Computed values

We ran DFT (PBEsol) on RbKAl2F8 in Cmmm and found that its volume per atom is 13.5 Å3/atom.

When Al$_{2}$GaB$_{3}$N$_{3}$P$_{3}$ in P31m, trigonal is calculated with PET-OMat-S+D3(BJ) (machine-learned potential), the volume per atom is 11.5 Å3/atom.

When Cs$_{2}$PbCdBr$_{2}$Cl$_{4}$ in P4/mmm, tetragonal is calculated with PET-OMat-S (machine-learned potential), the volume per atom is 35.7 Å3/atom.

We ran DFT (PBEsol) on ordered Hf$_{0.5}$Ti$_{0.5}$O$_{2}$ in C2/m, monoclinic (remark: doubtful) and found that its volume per atom is 12.5 Å3/atom.

We ran DFT-LDA on L12 Fe$_{3}$Ga and found that its volume per atom is 11.2 Å3/atom. Measurements on it find a volume of 12.45 Å³/atom (diffraction).

We ran DFT (PBEsol) on ordered Al$_{0.25}$Ga$_{0.75}$N in P$\bar{4}$3m, cubic and found that its volume per atom is 11.1 Å3/atom.

When beta-brass (CuZn) in Pm$\bar{3}$m, cubic is calculated with DFT (PBE), the volume per atom is 13.1 Å3/atom. When it is measured, the volume is 12.77 Å³/atom (diffraction).

We ran TPSS on AlIn3 in Pm-3m and found that its volume per atom is 23.8 Å3/atom.

When Te$_{5}$Se in P1, triclinic is calculated with DFT (PBE), the volume per atom is 33.9 Å3/atom.

We ran revPBE on ordered Na$_{0.5}$Li$_{0.5}$Ta$_{0.5}$Nb$_{0.5}$O$_{3}$ in R3, rhombohedral and found that its volume per atom is 12.0 Å3/atom.

We ran SevenNet-0 (machine-learned potential) on Li2Ga2SO3 in Pc and found that its volume per atom is 13.2 Å3/atom.

When ordered Hf$_{0.25}$Zr$_{0.25}$Ti$_{0.5}$O$_{2}$ in I$\bar{4}$, tetragonal is calculated with DFT (PBEsol), the volume per atom is 10.5 Å3/atom.

We ran DFT-LDA on ordered NbMo$_{1.5}$W$_{0.5}$ in P3m1, trigonal and found that its volume per atom is 15.8 Å3/atom.

We ran r2SCAN meta-GGA on ZnIn$_{2}$TeSe$_{3}$ in Cm, monoclinic and found that its volume per atom is 29.3 Å3/atom.

We ran DFT (PBE) on zincblende cadmium sulfide in F$\bar{4}$3m, cubic and found that its volume per atom is 26.1 Å3/atom. As measured, it has a volume of 24.81 Å³/atom (diffraction).

We ran DFT-LDA on ordered Hf$_{0.5}$Zr$_{0.5}$Cl$_{4}$ in P2, monoclinic and found that its volume per atom is 24.8 Å3/atom.

We ran PET-OMAD-S (machine-learned potential) on TaTiAl$_{8}$ in P2/m, monoclinic and found that its volume per atom is 16.3 Å3/atom.

When Y3BiO4Se2 in Amm2 is calculated with DFT (PBEsol), the volume per atom is 17.4 Å3/atom.

We ran MACE-MPA-0 (machine-learned potential) on In3GaP4 in Cm and found that its volume per atom is 25.3 Å3/atom.

When Bi$_{3}$SbS$_{2}$Te$_{4}$ in Cm, monoclinic is calculated with SevenNet-0+D3(BJ) (machine-learned potential), the volume per atom is 30.2 Å3/atom.

We ran PET-OMat-S (machine-learned potential) on NiAs-type vanadium phosphide in P6$_{3}$/mmc, hexagonal and found that its volume per atom is 13.3 Å3/atom. Experimentally, it has a volume of 13.62 Å³/atom (diffraction).

We ran SevenNet-l3i5+D3(BJ) (machine-learned potential) on Y$_{3}$Ga$_{4}$AlN$_{8}$ in C222, orthorhombic and found that its volume per atom is 11.5 Å3/atom.

When alpha-germanium monosulfide is calculated with rev-vdW-DF2, the volume per atom is 20.8 Å3/atom. As measured, it has a volume of 20.54 Å³/atom (diffraction).

When TlInV2O6 in R3 is calculated with PET-OMat-S (machine-learned potential), the volume per atom is 25.4 Å3/atom.

We ran rev-vdW-DF2 on ScFeCl$_{6}$ in R3, rhombohedral and found that its volume per atom is 23.9 Å3/atom.

When Cr$_{4}$MnVO$_{8}$ in F$\bar{4}$3m, cubic is calculated with PET-OMat-S (machine-learned potential) (remark: not the ground state), the volume per atom is 11.3 Å3/atom.

We ran SevenNet-0 (machine-learned potential) on Rb$_{2}$BiSbAl$_{2}$O$_{7}$ in P3m1, trigonal and found that its volume per atom is 19.3 Å3/atom.

We ran PET-OMAD-S (machine-learned potential) on InAlAsSb in P3m1 and found that its volume per atom is 28.6 Å3/atom.

When ZrSn$_{2}$GeSi$_{2}$N$_{8}$ in Pm, monoclinic is calculated with PET-OMat-S (machine-learned potential), the volume per atom is 14.1 Å3/atom.

When HfTi$_{2}$Ta$_{3}$N$_{6}$ in Pmm2, orthorhombic is calculated with r2SCAN meta-GGA, the volume per atom is 10.4 Å3/atom.

When Hf$_{4}$CN$_{2}$ in I$\bar{4}$m2, tetragonal is calculated with PET-OMat-S (machine-learned potential), the volume per atom is 13.6 Å3/atom.

When Fe4SeTe3 in Amm2 is calculated with PBE+D3(BJ), the volume per atom is 19.7 Å3/atom.